DFT results

compound & symmetry & case & theory & remark & result & observed \\
\hline
MoB$_{4}$ & #71 & - & r2SCAN & - & density 5.432 g/cm³; mean distance to the nearest neighbour 1.861 Å; lattice constant a 2.966 Å; lattice constant b 4.976 Å; lattice constant c 5.765 Å; mean distance from the Mo site to its 12 nearest neighbours 2.282 Å & MoB4 (hexagonal): density 6.18 g/cm³ (theoretical density) \\
Mg2SSe & R3m & - & PBEsol & - & density 2.729 g/cm³; mean distance to the nearest neighbour 2.478 Å; lattice constant a 4.092 Å; lattice constant c 20.09 Å; mean distance from the Mg site to its 4 nearest neighbours 2.509 Å & - \\
Ba$_{2}$MnS$_{3}$ & #174 & - & PBE & - & density 3.207 g/cm³; mean distance to the nearest neighbour 2.580 Å; lattice constant a 7.504 Å; lattice constant c 4.521 Å; mean distance from the Mn site to its 3 nearest neighbours 2.324 Å & - \\
IrTiSi$_{2}$ & #31 & - & PBE & - & density 8.102 g/cm³; mean distance to the nearest neighbour 2.485 Å; lattice constant a 3.489 Å; lattice constant b 5.574 Å; lattice constant c 6.244 Å; mean distance from the Ti site to its 10 nearest neighbours 2.705 Å & - \\
Hf$_{3}$GeO$_{8}$ & #12 & - & PBEsol & - & density 8.799 g/cm³; mean distance to the nearest neighbour 1.973 Å; lattice constant a 9.362 Å; lattice constant b 6.274 Å; lattice constant c 4.730 Å; β of the conventional cell 90.21 ° & - \\
RuMn$_{2}$Pd & #123 & - & PBEsol & - & density 9.824 g/cm³; mean distance to the nearest neighbour 2.592 Å; lattice constant a 3.073 Å; lattice constant c 5.681 Å; mean distance from the Mn site to its 14 nearest neighbours 2.767 Å & - \\
B2 LiHg & - & -1.5% uniaxial strain along [110] & PBEsol & - & density 9.859 g/cm³; mean distance to the nearest neighbour 2.825 Å; shortest distance from Li to its first shell of neighbours 2.825 Å; longest distance from Li to its first shell of neighbours 2.839 Å; mean transverse strain 0.594 % & - \\
KY3S3TeSe & P-6 & - & PBEsol & - & density 2.866 g/cm³; mean distance to the nearest neighbour 2.651 Å; lattice constant a 9.750 Å; lattice constant c 4.282 Å; mean distance from the K site to its 3 nearest neighbours 2.867 Å & - \\
omega-Mo & - & - & LDA & - & density 10.34 g/cm³; mean distance to the nearest neighbour 2.520 Å; lattice constant a 4.603 Å; lattice constant c 2.520 Å; shortest distance from Mo to another atom 2.520 Å & Mo (cubic, Im-3m): density 10.2 g/cm³ \\
Ag & - & - & PBEsol & - & density 10.79 g/cm³; mean distance to the nearest neighbour 2.864 Å; lattice constant a 4.050 Å; mean distance from the Ag site to its 12 nearest neighbours 2.864 Å & density 10.5 g/cm³ (cubic close-packed), a = 4.09 Å (fcc) \\
KNaFeF$_{4}$ & #38 & - & PBEsol & - & density 3.119 g/cm³; mean distance to the nearest neighbour 2.118 Å; lattice constant a 5.843 Å; lattice constant b 5.843 Å; lattice constant c 12.10 Å; mean distance from the Fe site to its 6 nearest neighbours 2.036 Å & - \\
HfZrS$_{4}$ & #166 & - & r2SCAN & - & density 5.687 g/cm³; mean distance to the nearest neighbour 2.550 Å; lattice constant a 4.698 Å; lattice constant c 18.24 Å; mean distance from the S site to its 4 nearest neighbours 2.705 Å & - \\
Fe9AuSn2 & Cmmm & - & PBEsol & - & density 9.984 g/cm³; mean distance to the nearest neighbour 2.618 Å; lattice constant a 5.273 Å; lattice constant b 15.82 Å; lattice constant c 3.736 Å; mean distance from the Au site to its 12 nearest neighbours 2.626 Å & - \\
GeBi$_{2}$S$_{2}$Te$_{2}$ & #44 & - & r2SCAN & - & density 6.288 g/cm³; mean distance to the nearest neighbour 2.650 Å; lattice constant a 5.716 Å; lattice constant b 6.168 Å; lattice constant c 12.13 Å; mean distance from the Bi site to its 6 nearest neighbours 3.023 Å & - \\
Sn5Ge3 & P-43m & -2.4% biaxial strain in the (001) plane & PBEsol & - & density 5.739 g/cm³; mean distance to the nearest neighbour 2.659 Å; shortest distance from Sn to its first shell of neighbours 2.644 Å; longest distance from Sn to its first shell of neighbours 2.757 Å; strain normal to the (001) plane 2.302 % & - \\
KMnH$_{3}$ & #221 & - & PBEsol & - & density 2.933 g/cm³; mean distance to the nearest neighbour 2.058 Å; lattice constant a 3.802 Å; mean distance from the Mn site to its 6 nearest neighbours 1.901 Å & - \\
SrZnOTe & #63 & - & PBEsol & - & density 5.159 g/cm³; mean distance to the nearest neighbour 2.156 Å; lattice constant a 4.057 Å; lattice constant b 18.98 Å; lattice constant c 4.959 Å; mean distance from the Zn site to its 3 nearest neighbours 2.258 Å & - \\
SrCaHf$_{2}$O$_{6}$ & #123 & - & PBEsol & - & density 7.074 g/cm³; mean distance to the nearest neighbour 2.211 Å; lattice constant a 5.777 Å; lattice constant c 4.084 Å; mean distance from the Hf site to its 6 nearest neighbours 2.042 Å & - \\
Sc$_{3}$InYN$_{5}$ & #107 & - & PBEsol & - & density 5.574 g/cm³; mean distance to the nearest neighbour 2.236 Å; lattice constant a 3.259 Å; lattice constant c 22.93 Å; mean distance from the Y site to its 6 nearest neighbours 2.323 Å & - \\
alpha-CsCl & - & - & PBEsol & - & density 4.169 g/cm³; mean distance to the nearest neighbour 3.518 Å; lattice constant a 4.063 Å; shortest distance from Cs to another atom 3.518 Å & density 3.988 g/cm³ (CsCl structure, 298 K, X-ray density, X-ray diffraction), a = 4.11 Å (CsCl type) \\
C15 HfNi$_{2}$ & - & - & PBE & - & density 11.85 g/cm³; mean distance to the nearest neighbour 2.588 Å; lattice constant a 6.923 Å; mean distance from the Hf site to its 16 nearest neighbours 2.902 Å & a = 6.906 Å (diffraction) \\
HfNbSi$_{2}$ & #166 & - & r2SCAN & - & density 7.591 g/cm³; mean distance to the nearest neighbour 2.599 Å; lattice constant a 3.679 Å; lattice constant c 18.34 Å; mean distance from the Nb site to its 6 nearest neighbours 2.581 Å & - \\
LiAuSb & #215 & - & LDA & - & density 8.615 g/cm³; mean distance to the nearest neighbour 2.729 Å; lattice constant a 6.309 Å & - \\
InAlN$_{2}$ & #59 & - & PBEsol & - & density 6.716 g/cm³; mean distance to the nearest neighbour 2.086 Å; lattice constant a 3.047 Å; lattice constant b 4.420 Å; lattice constant c 6.235 Å; mean distance from the In site to its 6 nearest neighbours 2.278 Å & - \\
MnP-type MoAs & #62 & - & PBE & - & density 8.617 g/cm³; mean distance to the nearest neighbour 2.551 Å; lattice constant a 6.052 Å; lattice constant b 3.383 Å; lattice constant c 6.433 Å; mean distance from the Mo site to its 6 nearest neighbours 2.610 Å & - \\
FeAs & #194 & - & PBE & not the ground state & density 7.681 g/cm³; mean distance to the nearest neighbour 2.438 Å; lattice constant a 3.653 Å; lattice constant c 4.893 Å; mean distance from the Fe site to its 8 nearest neighbours 2.440 Å & FeAs (Pnma): density 7.83 g/cm³ \\
Fe3CoB4 & C222 & - & PBEsol & - & density 7.221 g/cm³; mean distance to the nearest neighbour 1.949 Å; lattice constant a 4.106 Å; lattice constant b 14.69 Å; lattice constant c 4.113 Å & - \\
GaYO$_{3}$ & #156 & - & PBEsol & - & density 5.556 g/cm³; mean distance to the nearest neighbour 1.998 Å; lattice constant a 3.383 Å; lattice constant c 6.232 Å; mean distance from the Ga site to its 7 nearest neighbours 2.370 Å & - \\
tetragonal CuAgLa2As4 & P-4m2 & - & PBE & - & density 7.073 g/cm³; mean distance to the nearest neighbour 2.816 Å; lattice constant a 4.074 Å; lattice constant c 10.60 Å; mean distance from the As site to its first shell of neighbours 2.919 Å & - \\
CoNi$_{3}$Si$_{8}$ & #65 & - & PBE & - & density 4.830 g/cm³; mean distance to the nearest neighbour 2.323 Å; lattice constant a 7.646 Å; lattice constant b 10.79 Å; lattice constant c 3.830 Å; mean distance from the Co site to its 8 nearest neighbours 2.316 Å & - \\
BaCaSn$_{2}$O$_{6}$ & #123 & - & PBE & - & density 6.040 g/cm³; mean distance to the nearest neighbour 2.219 Å; lattice constant a 4.127 Å; lattice constant c 8.246 Å; mean distance from the Sn site to its 6 nearest neighbours 2.063 Å & - \\
TaNbVN$_{3}$ & #187 & P-6m2 order with 0% unlike pairs & PBE & - & density 9.912 g/cm³; mean distance to the nearest neighbour 2.178 Å; lattice constant a 2.901 Å; lattice constant c 16.86 Å & - \\